First-principles data

## V2CoNiSi2 [P-6m2], periodic 1/1 multilayer
WC results
computed energy band gap: 0.00 eV

## MgZnS2 [P3m1], periodic 2/2 multilayer
DFT-HSE06 results
computed energy band gap: 3.67 eV

## MgVIrZn [F-43m]
DFT-HSE06 results
computed energy band gap: 0.59 eV

## TaRuCoAl [F-43m]
DFT-HSE06 results
computed energy band gap: 0.00 eV

## K2TaNbO6 [R3m], 1 + 1 superlattice
SCAN0 results
computed energy band gap: 4.75 eV
lab value: KTa0.5Nb0.5O3 (alloy): band gap = 3.6 eV

## ZnCoPd6 [P-6m2], periodic 1/1 multilayer
DFT-HSE06 results
computed energy band gap: 0.00 eV

## NaAlTe2 [P-3m1]
DFT (LDA) results
computed energy band gap: 0.61 eV

## AlSe [I4/mmm]
rSCAN results
computed energy band gap: 0.50 eV

## Gd2SbO2 [I4/mmm]
optB88-vdW+U results
computed energy band gap: 0.00 eV

## HfFeZn2Ag2 [Imm2], periodic 1/1 multilayer
HISS results
computed energy band gap: 0.00 eV

## scheelite-type CaMoO4 [I4_1/a]
TPSSh results
computed energy band gap: 4.37 eV
lab value: band gap = 3.79 eV (tetragonal scheelite, powder, UV-vis diffuse reflectance)

## TaMoC2 [P-6m2], periodic 3/3 multilayer
optB88-vdW results
computed energy band gap: 0.00 eV

## Sr2Ag2AsBi [P3m1]
DFT-HSE06 results
computed energy band gap: 0.00 eV

## Fe2MnPt2Ni [P4mm]
DFT-HSE06 results
remark: not the ground state
computed energy band gap: 0.00 eV

## Yb2PdPtSb2 [P-4m2], periodic 1/1 multilayer
DFT-PBEsol results
computed energy band gap: 0.00 eV

## Fe6Sc2N [P4/mmm]
DFT-HSE06 results
computed energy band gap: 0.00 eV

## NaCl-type GaTe
DFT-HSE06 results
computed energy band gap: 0.00 eV
lab value: GaTe (monoclinic, C2/m): band gap = 1.8 eV (direct)

## Ni3GaTe2, 2D slab, bilayer, 180° twist, Te on top of Ni
HSE06+D3(BJ) results
computed energy band gap: 0.00 eV

## orthorhombic RuB2
DFT-PBEsol results
computed energy band gap: 0.00 eV
lab value: band gap = 0 eV (a metal, no gap)

## Pt3Au [Pm-3m]
DFT (LDA) results
computed energy band gap: 0.00 eV

## ZrSnPt2S2Se6 [Pm], periodic 2/2 multilayer
rev-vdW-DF2 results
computed energy band gap: 0.33 eV

## A15 Mo3Ge [Pm-3n]
DFT-r2SCAN results
computed energy band gap: 0.00 eV
lab value: band gap = 0 eV (A15, a metal, no gap)

## Sc3Cu2 [P-3m1]
OFR2 results
computed energy band gap: 0.00 eV

## Si2SnGe [P-4m2], 3 + 3 superlattice
LC-ωPBE results
computed energy band gap: 4.82 eV